Task: estimate the r²SCAN result for ordered Ba0.5Sr0.5MgIn3 (C222) (-4.5% (001) biaxial strain).
Answer: calculated energy band gap 0.0 eV

Task: estimate the GGA-PBEsol result for VMgO2 (C2/m).
Answer: bulk modulus K 164 GPa

Q: What does HSE give for CaBa2Se3 (P-3m1)?
A: The volume is 33 A^3/atom.

Q: What does DD-RSH-CAM give for BaReF6 (R-3)?
A: The magnetic moment is 0.4 μ_B/atom.

Q: What does r²SCAN give for Co2Y2Mg3 (C2/m) (+3% (010) biaxial strain)?
A: The density of states N(E) averaged over approximately EF ± 0.2 eV is 0.715 states/eV per atom, the total energy per atom referenced to zero strain is 6.319 meV per atom and the average in-plane stress (σxx + σyy)/2 (tensile > 0) is 1.538 GPa.

Q: What does HSE give for zinc silicon diphosphide (Pna21)?
A: The density ρ is 3.382 g/cm³, the mean nearest-neighbour (NN) spacing is 2.273 Å, the lattice parameter along the a axis is 6.468 Å, the b-axis lattice constant is 7.599 Å, the c lattice constant is 6.211 Å and the average of the 2 shortest interatomic distances from the P site is 2.249 Å.
When ZnSiP2 (I-42d) is measured, the density is 3.39 g/cm³ (X-ray).

Task: estimate the r²SCAN result for GaIn5As3Sb3 (Pmm2) (+1.2% uniaxial strain along [100]).
Answer: lattice parameter along the a axis 4.478 Å, b-axis lattice constant 13.31 Å, c lattice constant 6.225 Å, density ρ 5.522 g/cm³, mean nearest-neighbour (NN) spacing 2.654 Å and d_min(Sb–first shell) 2.646 Å

Q: What does GGA-PBEsol give for Ac2O3 (P-3m1) (remark: doubtful)?
A: The directionally averaged hole effective mass (harmonic mean) is 1.328 m_0.

Q: What does WC give for Au2U (Cmmm)?
A: The magnetic moment is 0.0 μ_B/atom.

Q: What does GGA-PBEsol give for SrTe3 (P-421m) (at 0.5 GPa)?
A: The volume is 31 A^3/atom.

Q: What does DFT-LDA give for indium(II) sulfide (Pnnm) (+3% uniaxial deformation along [100])?
A: The calculated energy band gap is 1.7 eV.
In the lab, unstrained InS (orthorhombic, Pnnm) shows a band gap of 2.11 eV (single crystal, 10 K, optical absorption).

Task: estimate the rev-vdW-DF2 result for α-SnSe (Pnma) (-1.5% uniaxial strain along [001]) (remark: doubtful).
Answer: electron effective mass 0.14 m_0